Calculated properties

| Crystal | Symmetry | System | Functional | Remark | Result | measured |
|---|---|---|---|---|---|---|
| HfTiV2N4 | R3m | - | DFT (r2SCAN) | - | a 3.024 Å; lattice constant c 29.11 Å; mass density 8.304 g/cm³; average distance from each atom to its closest neighbor 2.106 Å; minimum interatomic distance 2.072 Å | - |
| TaWN2 | Cmc21 | (110) surface, 4.1 Å film | HISS | - | near-Fermi-level density of states (DOS, window half-width ≈ 0.2 eV) 0.303 states/eV per atom | - |
| TaW3SSe7 | Cm | neutral vacant selenium site (site 3 of 7), 24 atoms per supercell, pure elements as reference | r2SCAN+D3(BJ) | - | energy of formation 2.64 eV | - |
| Ti2Pd2Sn | R-3m | - | vdW-DF | doubtful: it includes the strain energy of another functional's geometry | formation energy -0.42 eV atom⁻¹ | - |
| In5Ga2As7 | P1 | germanium replacing arsenic (site 7 of 7), site fraction 1/14 | DFT (PBEsol) | - | substitution energy 1.06 eV | - |
| Ba2CuO3 | Immm | antimony replacing copper, site fraction 1/5 | BEEF-vdW | doubtful: it includes the strain energy of another functional's geometry | substitution energy -0.82 eV | - |
| RbCrSe2 | P-3m1 | (11-20) surface, 7.6 Å film | HSEsol | - | electron affinity χ 2.93 eV | - |
| Ba2PtNi (11-20) | R3m | 6.5 Å thick | DFT (LDA) | doubtful: the smearing may have much effect on the result | magnetic moment per atom 0.00 μB per atom | - |
| InAl5As6 (100) | C2 | 6.1 Å thick | hybrid DFT (HSE06) | - | calculated band-gap energy 1.11 eV | - |
| PtNi4CuAl6 | P4mm | neutral vacant aluminum site (next to 6 Al, 2 Cu and 6 Ni), 24 atoms per supercell, pure elements as reference | MACE-MPA-0 (machine-learned potential) | - | energy of formation 1.98 eV | - |
| MoTe2 (molybdenum ditelluride) | P-6m2 | isolated sheet, 4 monolayers | HISS | - | calculated band-gap energy 1.41 eV | MoTe2 (P63/mmc): optical gap = 1.07 eV (film, 2 layers, room-temperature photoluminescence) |
| PrTiGe | P4/nmm | (100) surface, 4.0 Å film | PBEsol+SOC | - | magnetic moment per atom 1.15 μB per atom | - |
| CuCdGaS3 | Cm | - | DFT (r2SCAN) | doubtful | direction-averaged hole mass m_h (harmonic mean) 0.397 m_e | - |
| Ti3TaC | C2/m | boron replacing carbon, site fraction 1/6 | SOGGA11 | doubtful: it includes the strain energy of another functional's geometry | substitution energy 1.51 eV | - |
| AuAg2Sn | P4/mmm | magnesium replacing silver, site fraction 1/16 | DFT (r2SCAN) | doubtful | substitution energy -0.84 eV | - |
| Cs2Fe2TeI7 | P1 | middle pair | DFT (r2SCAN) | not the ground state; doubtful: it includes the strain energy of another functional's geometry | pair binding energy (negative = bound) -0.621 eV | - |
| FrCdP (100) | P4/nmm | 15.7 Å thick | HSEsol+SOC | - | calculated band-gap energy 0.65 eV | - |
| V6AsP | Pm-3 | - | LAK | - | near-Fermi-level density of states (DOS, window half-width ≈ 0.4 eV) 0.626 states/eV per atom | - |
| TaSn3S2Se6 | P2/m | sheet, 1 layer | TM | doubtful: it includes the strain energy of another functional's geometry | formation energy -0.50 eV atom⁻¹ | - |
| PdNi3GeSi (11-20) | P3m1 | 5.9 Å thick | AM05 | - | work function 4.59 eV | - |
| Li2CaGe (110) | Fm-3m | 11.6 Å thick | DFT (r2SCAN) | - | surface energy σ 0.81 J/m^2 | - |
| Hf6In2S (111) | Fm-3m | 5.3 Å thick | r2SCAN+D3(BJ) | - | work function 4.21 eV | - |
| BaRuO4 | P2_1/c | nitrogen replacing oxygen (site 4 of 4), site fraction 1/16 | DFT (r2SCAN) | - | net magnetic moment of the simulation cell (spin only) 7 Bohr magnetons; largest on-site spin moment 0.916 Bohr magnetons | - |
| AgCd2InS4 | Cm | - | DFT (PBEsol) | - | calculated energy gap between occupied and unoccupied states 0.128 eV | - |
| Sc2In3GaN6 | C2/m | neutral gallium-on-scandium antisite defect, 36 atoms per supercell, pure elements as reference | DFT (r2SCAN) | - | energy of formation 4.01 eV | - |
| r-TiAl2 (001) | - | 18.1 Å thick | DFT (LDA) | doubtful: it includes the strain energy of another functional's geometry | surface energy σ 1.86 J/m^2 | - |
| RbLiTeCl6 | P312 | neutral Rb interstitial, 27-atom cell | DFT (r2SCAN) | - | net magnetic moment of the simulation cell (spin only) 1 Bohr magnetons; largest on-site spin moment 0.143 Bohr magnetons | - |
| Fe6SiGe2 (10-10) | P-62m | 11.2 Å thick | hybrid DFT (HSE06) | - | calculated band-gap energy 0.00 eV | - |
| Sn2HgBi2 (100) | P4/mbm | 4.3 Å thick | DFT (PBEsol) | - | average distance from each atom to its closest neighbor 3.123 Å; slab thickness d between the centres of the outermost atoms 2.647 Å; minimum interatomic distance 3.067 Å | - |
| BaAg2BiAs (100) | P4/nmm | 7.0 Å thick | HSEsol | - | calculated band-gap energy 0.00 eV | - |
| BiSb2GaSe6 | Cm | - | rVV10 | - | avg. interlayer spacing 9.784 Å | - |
| Y2InAlN4 | Pm | neutral vacant indium site, 32 atoms/cell | vdW-DF | - | net magnetic moment of the simulation cell (spin only) 3 Bohr magnetons; largest on-site spin moment 0.589 Bohr magnetons | - |